DFT results

Formula, Space group, experiment, Theory, HSE06 electronic dielectric constant
BeAs2, I4122, -, "HSE06, on the structure from r2SCAN+rVV10", 14.69
NaLi3B4O8, P1, -, "HSE06, on the structure from r2SCAN", 2.33
ZnB2O4, Ibam, -, "HSE06, on the structure from r2SCAN+rVV10", 2.78
LiF2, C2/m, -, "HSE06, on the structure from r2SCAN+rVV10", 2.05
NaSc(SeO3)2, Pnma, -, "HSE06, on the structure from r2SCAN", 3.10
Ruddlesden–Popper Sr3Ti2O7, I4/mmm, "electronic permittivity 4.7 (powder, infrared reflectivity fit)", "HSE06, on the structure from r2SCAN", 4.50
PbCdF6, R-3, -, "HSE06, on the structure from r2SCAN", 2.38
KBO2, R-3c, -, "HSE06, on the structure from r2SCAN", 2.27